Computed values

Zr₃In (Pm-3m) / DFT (r2SCAN) / volume: 22 Å³ per atom [lab value: volume = 22.18 Å³/atom (diffraction)]
Ca₂Ir (Cmce) / DFT (r2SCAN) / volume: 27 Å³ per atom